We ran HISS on the barium tantalum oxide Ba₄Ta₂O₉ (P6₃/m) and found that its calculated widest gap near the Fermi level is 6.379 eV and its calculated gap between filled and empty levels is 6.379 eV. When substitutional boron on the zinc site in ZnBeS2 (I-42d, tetragonal) (1 of 8 replaced) is calculated with DD-r2SCANH, the calculated widest gap near the Fermi level is 3.248 eV, the calculated gap between filled and empty levels is 0.000 eV and the largest spin moment on one atom is 0.232 μB. When Cu₂ZnGeTe₄ (I-42m) is calculated with PBE0 (remark: doubtful), the calculated widest gap near the Fermi level is 1.169 eV. We ran r2SCAN+SOC on substitutional In on the Ga site (In_Ga) (site 3 of 3) in Ga₃AlNP₃ (Pmm2) (on 1 of 12 sublattice sites) and found that its calculated widest gap near the Fermi level is 1.113 eV and its calculated gap between filled and empty levels is 1.113 eV. When HfTi₂SiO₈ (P2) is calculated with r2SCAN+rVV10, the calculated widest gap near the Fermi level is 2.915 eV and the calculated gap between filled and empty levels is 2.915 eV. We ran DD-r2SCANH on substitutional Na on the Mo site (Na_Mo) in zinc molybdenum oxide ZnMoO₄ (P2/c) (on 1 of 4 sublattice sites) (remark: doubtful: the cell may not be fully relaxed) and found that its calculated widest gap near the Fermi level is 0.927 eV. When undoped ZnMoO4 (wolframite, P2/c) is measured, the band gap is 3.22 eV. When a neutral F self-interstitial (Fᵢ) in cubic CsVF₃ (periodic cell with 30 atoms) is calculated with r2SCAN meta-GGA, the calculated widest gap near the Fermi level is 2.061 eV and the calculated gap between filled and empty levels is 0.000 eV. When a neutral missing B atom (V_B) (next to 2 As and 2 P) in B₄PAs₂Sb (Pmm2) (periodic cell with 64 atoms) is calculated with HSE06 hybrid DFT, the calculated widest gap near the Fermi level is 0.923 eV and the calculated gap between filled and empty levels is 0.000 eV. When a neutral missing Br atom (V_Br) (next to 1 Cu) in copper zirconium bromide CuZrBr₆ (C2) (periodic cell with 32 atoms) is calculated with HISS (remark: doubtful), the calculated widest gap near the Fermi level is 1.713 eV and the calculated gap between filled and empty levels is 1.713 eV. When substitutional S on the Cl site (S_Cl) in Cs₂SeF₂Cl₄ (I4/mmm) (on 1 of 16 sublattice sites) is calculated with HSE06 hybrid DFT, the calculated widest gap near the Fermi level is 2.059 eV, the calculated gap between filled and empty levels is 1.389 eV, the net spin moment of the cell is 1 μB and the largest spin moment on one atom is 0.578 μB. We ran GGA-PBEsol on substitutional B on the Si site (B_Si) (site 2 of 2) in PdSi₃P₄ (I-42m) (on 1 of 12 sublattice sites) and found that its calculated widest gap near the Fermi level is 0.223 eV and its calculated gap between filled and empty levels is 0.000 eV. We ran HSE06 hybrid DFT on the indium gallium aluminum nitride In₃GaAl₄N₈ (P-4) and found that its calculated widest gap near the Fermi level is 2.883 eV and its calculated gap between filled and empty levels is 2.883 eV. We ran HSE06 hybrid DFT on the copper tin gallium oxide CuSn₂GaO₄ (C2/m) and found that its calculated widest gap near the Fermi level is 1.584 eV and its calculated gap between filled and empty levels is 1.584 eV. When substitutional Si on the Mg site (Si_Mg) in wolframite-type MgMoO₄ (P2/c) (Si doping level: 25%) is calculated with DD-r2SCANH (remark: doubtful: a hybrid seldom loses a moment, so this one has probably kept a false state from its start), the calculated widest gap near the Fermi level is 2.443 eV, the calculated gap between filled and empty levels is 2.443 eV, the net spin moment of the cell is 0.000 μB and the largest spin moment on one atom is 0.562 μB. In the lab, MgMoO4 (C2/m) shows an optical gap of 4.97 eV (the energy at which the edge's Urbach tails converge, from 100 to 500 K, by optical absorption, on a single crystal). When CdZn6O7 (C2) is calculated with vdW-DF-cx, the calculated widest gap near the Fermi level is 0.563 eV and the calculated gap between filled and empty levels is 0.563 eV. When a neutral Ge self-interstitial (Geᵢ) in GeS₂-II (periodic cell with 30 atoms) is calculated with HSE06 hybrid DFT, the calculated widest gap near the Fermi level is 2.277 eV and the calculated gap between filled and empty levels is 2.277 eV. Experiment gives undoped GeS2 (phase not stated) a band gap of 3.4 eV.